First-principles data

[revPBE+D3] RbTiO(AsO4) (Pna21): volume = 15 Å³ per atom; vs measured: volume = 14.78 Å³/atom (10 K, diffraction)